K2NiBr5 (I4mm)
functional: LDA
largest spin moment on one atom: 0.603 μB

orthorhombic SnCd2O4, (100) plane strained biaxially by +2.4%, remaining dimensions unchanged
functional: HSE06
calculated smallest direct gap: 1.895 eV
energy relative to the unstrained cell: 14.04 meV/atom
mean in-plane stress, positive in tension: 6.853 GPa

orthorhombic Ag3Mo (Pmmm)
functional: EAM (force field)
remark: doubtful: it relaxed to a cell whose proportions differ from the given one's by over 8%; without LO-TO splitting
highest zone-center phonon frequency: 185 cm-1

Cu2HgSnS2Se2 (C2)
functional: PBEsol
remark: without LO-TO splitting
highest zone-center phonon frequency: 318 cm-1

FeTaF6 (Fm-3m), -2% uniaxial strain along [001]
functional: r2SCAN
remark: doubtful: the run may have ended in a false, metastable or unconverged electronic or spin state; without LO-TO splitting
highest zone-center phonon frequency: 601 cm-1

3R-MoS2 (R3m)
functional: HSE06+D3
calculated band gap: 1.6 eV

trigonal Al8LaZn3 (P3m1), keeping the Mg3LaAl8 lattice
functional: HISS
density of states within about 0.4 eV of the Fermi level: 0.374 states/eV per atom

GeSiC2 (P-4m2)
functional: LDA (VWN)
calculated band gap: 1.4 eV

orthorhombic Mo2HfN2 (Immm)
functional: PBEsol
volume: 12 Å³/atom

tetragonal ZnCdMg2O4 (I-42m), (001) in-plane biaxial strain of +0.8%
functional: PBEsol
energy relative to the unstrained cell: 0.378 meV/atom
mean in-plane stress, positive in tension: 0.582 GPa

trigonal TiSn4S4Se6 (P3m1), (0001) in-plane biaxial strain of +0.75%
functional: HSE06+D3(BJ)
volume: 23 Å³/atom

orthorhombic NbPS (Immm)
functional: r2SCAN
lattice constant a: 3.490 Å
lattice constant b: 4.715 Å
lattice constant c: 11.92 Å
density: 5.281 g/cm³
mean distance to the nearest neighbour: 2.476 Å
experiment: a = 3.438, b = 4.725, c = 11.88 Å (diffraction, on the paper's own axes), density 5.29 g/cm³ (powder)